Computed values

| formula | space group | case | experiment | method | remark | result |
|---|---|---|---|---|---|---|
| MnLiCsTe2 | I-4m2 | -1.6% (001) biaxial strain | - | hybrid DFT (HSE06) | not the ground state | volume 32.8 Å³ per atom |
| Cd3STeSe | Cm | - | - | PET-MAD-S 1.6 (machine-learned potential) | - | volume 29.6 Å³ per atom |
| NiMo2 | I4/mcm | - | - | DFT (r2SCAN) | - | lowest optical phonon at the zone centre (negative if imaginary) 136.8 cm⁻¹ |
| TiZr3N4O2 | Cm | - | - | MS-B86bl | doubtful: it includes the strain energy of another functional's geometry | energy of mixing from Ti2N2O and Zr2N2O in the C2/m structure 6.485 meV/atom |
| NbTa3N4O4 | Cm | - | - | hybrid DFT (HSE06) | - | calculated band gap 3.14 eV |
| Bi3RuCo5Mn3 | Imm2 | - | - | DFT (r2SCAN) | - | formation energy 0.18 eV per atom |
| LiO | P-62m | +1% uniaxial deformation along [1-100] | unstrained LiO (P63/mmc): volume 8.37 Å³/atom (diffraction) | optB88-vdW | - | volume 8.5 Å³ per atom |
| Ga2KF7 | Cmmm | - | - | PET-MAD-S 1.6 (machine-learned potential) | - | volume 12.1 Å³ per atom |
| NbTaVC3 | P-3m1 | - | - | MS-B86bl | - | volume 10.4 Å³ per atom |
| Zn3HgSe2Te2 | P3m1 | +3% strain along [11-20], no Poisson relaxation | - | Stillinger-Weber (force field) | - | lowest optical phonon at the zone centre (negative if imaginary) 35.74 cm⁻¹ |
| Ti2CN | Pnnm | - | - | DFT (r2SCAN) | - | volume 9.9 Å³ per atom |
| WMoNiAl | F-43m | on the lattice of TaMoNiAl | - | DFT (PBEsol) | - | lowest optical phonon at the zone centre (negative if imaginary) 146.6 cm⁻¹ |
| PoGa2S4 | I4/m | +2.4% (001) biaxial strain | - | hybrid DFT (HSE06) | - | calculated band gap 2.58 eV |
| Be4Li2NaKP4 | C2/m | - | - | LC-ωPBE | - | calculated band gap 6.35 eV |
| Be2HgSSe2 | Cmc21 | - | - | PET-MAD-S 1.6 (machine-learned potential) | - | formation energy -0.75 eV per atom |
| SnCuPd2 | Fmmm | - | - | optB88-vdW | - | density of states within about 0.4 eV of the Fermi level 0.406 states/eV per atom |
| MgTe | P42/mnm | under 4 GPa pressure | - | DFT (r2SCAN) | without LO-TO splitting | highest zone-center phonon frequency 184 cm⁻¹ |
| Y2Se2Te | Immm | - | - | GAM | - | bulk modulus 37 GPa |
| AlPd5 | P4/mmm | - | - | DFT (PBEsol) | - | formation energy -0.39 eV per atom |
| MoTa8W3 | Immm | under 16 GPa pressure | - | DFT (r2SCAN) | - | density of states within about 0.4 eV of the Fermi level 0.852 states/eV per atom |
| ZnSiN2 | R3m | applied [1-100]–[0001] shear of +2.25% | - | DFT (PBEsol) | - | energy relative to the unstrained cell 1.258 meV/atom; shear stress 1.706 GPa |
| Zn4S2SeTe | Amm2 | - | - | r²SCAN+rVV10 | - | mean electron effective mass 0.16 electron masses |
| chalcopyrite SnZnAs2 | I-42d | -1.6% uniaxial deformation along [001] | - | hybrid DFT (HSE06) | - | lowest optical phonon at the zone centre (negative if imaginary) 65.68 cm⁻¹ |
| Sc5Ga3N8 | R-3m | - | - | PET-MAD-S 1.6 (machine-learned potential) | - | lowest optical phonon at the zone centre (negative if imaginary) 65.87 cm⁻¹; mean lattice thermal conductivity at 300 K 8.003 W/(m K); lattice thermal conductivity across the c axis at 300 K 8.720 W/(m K); lattice thermal conductivity along the c axis at 300 K 6.568 W/(m K); mean lattice thermal conductivity at 300 K with a single isotope of each element 8.028 W/(m K) |